According to DFT-PBEsol, Pb3ZrTi2O9 in Pmm2 (-1% biaxial strain in the (001) plane) has a volume of 13.4 Å³/atom.
According to PET-OMAD-S (machine-learned potential), LiAu$_{2}$As$_{2}$ in No. 139 has a volume of 20.4 Å³/atom.
According to SevenNet-l3i5+D3(BJ) (machine-learned potential), ZrSn$_{3}$Se$_{8}$ in No. 164 ([1-100] axis strained uniaxially by +1.5%) has a volume of 26.0 Å³/atom.
According to DFT-PBE, Na2Au2PbGe in Cm (+3% biaxial strain in the (001) plane) has a volume of 24.4 Å³/atom.
At the DFT-PBE level, Nb8Al2C3N3 in P-3m1 (+0.75% uniaxial strain along [0001]) shows a volume of 12.9 Å³/atom.
At the PW91 level, GaN in No. 194 shows a volume of 10.1 Å³/atom. In the lab, GaN (P63mc) shows a volume of 11.52 Å³/atom (diffraction).
At the DFT-PBEsol level, Bi$_{2}$FeAlO$_{6}$ in No. 146 ([0001] axis strained uniaxially by -1.5%) (remark: not the ground state) shows a volume of 11.6 Å³/atom.
According to DFT-PBE, antiperovskite Co$_{3}$InN ([111] axis strained uniaxially by +1%) has a volume of 11.5 Å³/atom.
At the DFT-r2SCAN level, AuSb$_{2}$ in No. 225 shows a volume of 26.6 Å³/atom. Measurements on it find a volume of 24.57 Å³/atom (diffraction).
According to PET-OMat-S (machine-learned potential), O3-NaScO$_{2}$ (+3% (0001) biaxial strain) has a volume of 12.6 Å³/atom. In experiments on unstrained NaScO2 (R-3m), the volume is 11.77 Å³/atom (diffraction).
According to MACE-MPA-0 (machine-learned potential), SnSiO$_{4}$ in No. 109 (-1.2% (001) biaxial strain) has a volume of 10.1 Å³/atom.
According to DFT-PBE, CuSbSe$_{2}$ in No. 160 (at a pressure of 1 GPa) has a volume of 26.2 Å³/atom.
According to SevenNet-l3i5 (machine-learned potential), Cd5S2SeTe2 in I-4m2 (-1.2% uniaxial strain along [001]) has a volume of 30.7 Å³/atom.
According to MACE-MPA-0 (machine-learned potential), Na$_{2}$Mn$_{3}$VO$_{8}$ in No. 166 has a volume of 11.9 Å³/atom.
At the DFT-PBE level, Pb4SSeTe2 in P2/m, No. 10 shows a volume of 31.8 Å³/atom.
According to DFT-PBE, Cd$_{2}$AsH in No. 160 (at a pressure of 2 GPa) has a volume of 20.4 Å³/atom.
At the DFT-PBEsol level, TiTaO$_{4}$ in No. 113 (-2.25% (001) biaxial strain) shows a volume of 10.9 Å³/atom.
At the MACE-MPA-0 (machine-learned potential) level, WRu$_{3}$ in No. 221 shows a volume of 14.6 Å³/atom.
According to DFT-PBE, LiCaAlF$_{6}$ in No. 162 has a volume of 13.0 Å³/atom. As measured, LiCaAlF6 (P-31c) has a volume of 11.63 Å³/atom (diffraction).
At the PBE+D3(BJ) level, NbWMo2S8 in P-6m2 shows a volume of 17.6 Å³/atom.
At the MACE-MPA-0 (machine-learned potential) level, PdGeO$_{2}$ in No. 166 (-2.4% (0001) biaxial strain) shows a volume of 12.1 Å³/atom.
According to MACE-MPA-0 (machine-learned potential), B20 CoSi in P213 (at 4 GPa) has a volume of 10.6 Å³/atom.
At the DFT-PBE level, FeMnPtNi in P2/m (remark: not the ground state; doubtful) shows a volume of 13.3 Å³/atom.
According to DFT (LDA), InGaNAs in No. 160 (+2% (11-20) biaxial strain) has a volume of 18.6 Å³/atom.
According to DFT-PBE, BaPbZr$_{2}$O$_{6}$ in No. 25 ([100] axis strained uniaxially by -1.2%) has a volume of 15.0 Å³/atom.
At the SevenNet-l3i5 (machine-learned potential) level, LuGa$_{2}$AlO$_{6}$ in No. 146 shows a volume of 10.6 Å³/atom.
According to DFT-PBE, ZnCdBi$_{4}$O$_{12}$ in No. 6 has a volume of 14.5 Å³/atom.
According to DFT-PBE, VW$_{3}$ in No. 65 (+1% (001) biaxial strain) has a volume of 15.7 Å³/atom.
At the DFT-PBE level, Mn$_{3}$PtNi$_{8}$ in No. 123 shows a volume of 11.8 Å³/atom.
According to RPBE, InNaO in No. 123 has a volume of 18.5 Å³/atom.
At the PBE+D3(BJ) level, Ga2TeSe in P3m1 (+0.8% biaxial strain in the (0001) plane) shows a volume of 27.4 Å³/atom.
According to PET-MAD-S 1.6 (machine-learned potential), B2 TiNi (at a pressure of 7.5 GPa) has a volume of 12.7 Å³/atom. As measured, TiNi (P21/m) at ambient pressure has a volume of 13.70 Å³/atom (diffraction).